Within DFT-HSE06, AuF6Rb2 (No. 12) is found to have a theoretical band-gap energy of 2.58 eV.

Within DFT-r2SCAN, YZr2Cu4Si4 (Immm) is found to have a theoretical band-gap energy of 0.00 eV.

Ag2O4Pu (No. 10) was studied in DFT-HSE06, where its theoretical band-gap energy equals 1.83 eV.

F6KTlW (No. 163) was studied in DFT-HSE06, where its theoretical band-gap energy equals 1.95 eV.

Within DFT-r2SCAN, LaNi4Zn2 (No. 139) is found to have a theoretical band-gap energy of 0.00 eV.

Within DFT-HSE06, O10Os2Sr3 (No. 12) is found to have a theoretical band-gap energy of 1.36 eV.

Within r²SCAN+rVV10, BaSe3 (No. 18) is found to have a theoretical band-gap energy of 0.67 eV. As measured, BaSe3 (P-421m) has a band gap of 1.6 eV (powder, optical absorption edge).

Within DFT-r2SCAN, O4SeSr (No. 141) is found to have a theoretical band-gap energy of 4.56 eV.

Within DFT-HSE06, LiS4SbZr (No. 74) is found to have a theoretical band-gap energy of 0.98 eV.

Mg2N4NaTc (No. 31) was studied in DFT-r2SCAN, where its theoretical band-gap energy equals 2.35 eV.

Within r²SCAN+rVV10, C8H12Cl4FeN6 (No. 2) is found to have a theoretical band-gap energy of 0.69 eV.

Within DFT-HSE06, BaISbZn (No. 166) is found to have a theoretical band-gap energy of 0.37 eV.

Within DFT-HSE06, Li2TbSbSe4 (P2/m) (remark: 4f levels left out) is found to have a theoretical band-gap energy of 1.57 eV.

RbMnICl2 (P21/m) was studied in DFT-HSE06, where its theoretical band-gap energy equals 5.14 eV.

Within DFT-HSE06, AlCe3CoS7 (No. 173) is found to have a theoretical band-gap energy of 1.80 eV.

C4H8N12O6 (No. 14) was studied in DFT-HSE06, where its theoretical band-gap energy equals 3.16 eV.